pyrite palladium diselenide was studied in OFR2, where its volume per atom equals 19.7 Å3/atom. In experiments on PdSe2 (Pbca), the volume is 21.20 Å³/atom (diffraction). Within PBEsol, GaBr2I (No. 194) (remark: doubtful) is found to have an average electronic part of the relative permittivity of 5.529 and a static refractive index n(0) averaged over directions of 2.352.